Simulation summary

RPBE gives CuSO4 (Pnma) (remark: it relaxed far from the starting structure) an electronic permittivity of 6.53.
evGW0 predicts that monoclinic S3 Sn1 Tl2 (No. 12) (geometry from r2SCAN plus rVV10 nonlocal correlation) has a theoretical least direct gap of 1.99 eV. Measurements on S3 Sn1 Tl2 (C2/m) find a band gap of 1.44 eV (monoclinic).
GGA-PBE gives α-niobium(IV) oxide a formation energy of -2.53 eV per atom. When it is measured, the formation enthalpy is -2.8 eV/atom (298 K).
B3LYP predicts that cubic zinc(II) sulfide (remark: of the electrons alone, at long wavelengths) has a refractive index of 2.28 and a birefringence of 0.000. Experimentally, it has a refractive index of 2.37 (at 589 nm). Experimentally, ZnS (wurtzite, P63mc) has a size of the birefringence of 0.004 (single crystal, at 1400 nm).
HSEsol gives orthorhombic Ba2 Gd1 In1 Se5 (No. 36) a formation energy of -1.86 eV per atom.
PBE+D3 predicts that orthorhombic Sb2Se3 (Pnma) (remark: without LO-TO splitting) has a highest zone-center phonon of 214 cm⁻¹. In the lab, it shows a highest zone-centre phonon of 213 cm⁻¹ (at 300 K, by Raman spectroscopy, on a single crystal).
r²SCAN+D4 predicts that monoclinic Na6 O1 S8 Si3 (No. 14) has a volume of 21.5 Å³ per atom.
HSE gives chalcopyrite zinc tin diphosphide (structure relaxed at the r²SCAN level) (remark: on the structure from r²SCAN, of the electrons alone, at long wavelengths) a refractive index of 3.12 and a birefringence of 0.00844.
revPBE gives orthorhombic Ga1 Pd2 (No. 62) a lattice constant a of 5.624 Å, a lattice constant b of 4.122 Å and a lattice constant c of 7.935 Å. Experimentally, Ga1 Pd2 (Pnma) has a = 5.493, b = 4.064, c = 7.814 Å (diffraction, on the paper's own axes).
MS2 predicts that filled skutterudite PrFe4P12 has a volume of 13.9 Å³ per atom. When it is measured, the volume is 14.03 Å³/atom (diffraction).
HSE06+D3 predicts that alpha-caesium chloride (No. 221) has a theoretical least direct gap of 6.64 eV. Experiment gives CsCl (Pm-3m) a band gap of 8.3 eV.
optB88-vdW predicts that Cs2MgSn3Se8 (P212121) has a lattice constant a of 7.960 Å, a lattice constant b of 12.682 Å and a lattice constant c of 18.707 Å. As measured, it has a = 7.905, b = 12.766, c = 18.474 Å (293 K, diffraction, on the paper's own axes).
AM05 gives rock-salt europium(II) selenide a lattice constant a of 5.986 Å. In experiments on EuSe (Fm-3m), a = 6.17 Å (rock-salt).
GGA-PBEsol predicts that pyrite-type SiAs2 (Pa-3) has a formation energy of -0.01 eV per atom. In the lab, SiAs2 (Pbam) shows a formation enthalpy of -11.1 kJ/mol, or -0.03835 eV/atom (298 K, direct synthesis drop calorimetry).
RPBE predicts that GdC2 (I4/mmm) has a lattice constant a of 3.781 Å and a lattice constant c of 6.309 Å. In experiments on it, a = 3.718, c = 6.275 Å (α, tetragonal CaC2 type).
r²SCAN gives TlCl (Pm-3m) a TO phonon at Γ of 45.9 cm⁻¹. Measurements on TlCl (Pm-3m) find a zone-centre TO phonon of 7.5 meV, or 60.5 cm⁻¹ (CsCl type, 4 K).
HSE predicts that tetragonal bismuthyl bromide (No. 129) (remark: the highest of several in any direction) has a LO phonon at Γ of 538 cm⁻¹.
PBE+D3 gives triclinic V4O7 (tetravanadium heptoxide) (No. 2) a spin moment of V of 1.24 μB.
PBE0 predicts that alpha-lithium zinc orthophosphate (remark: of the electrons alone, at long wavelengths) has a refractive index of 1.57 and a birefringence of 0.00910.
r²SCAN+D3 gives orthorhombic Gd1 Pt1 (No. 62) a spin moment of Gd of 7.08 μB.
GGA-PBEsol gives orthorhombic Fe2TiO4 (ferrous orthotitanate) (No. 74) a bulk modulus of 176 GPa. When Fe2TiO4 (spinel, Fd-3m) is measured, the bulk modulus is 121 GPa.
revPBE gives monoclinic Cd1 Ge2 Na2 S6 (No. 9) (remark: it relaxed far from the starting structure) a formation energy of -0.67 eV per atom.
revPBE gives trigonal dilithium hexafluorozirconate a volume of 12.2 Å³ per atom. As measured, Li2ZrF6 (P-31m) has a volume of 11.12 Å³/atom (diffraction).
MS2 gives tetragonal I4 S1 Tl6 (No. 128) a lattice constant a of 9.211 Å and a lattice constant c of 9.680 Å. As measured, it has a = 9.176, c = 9.588 Å (293 K, diffraction).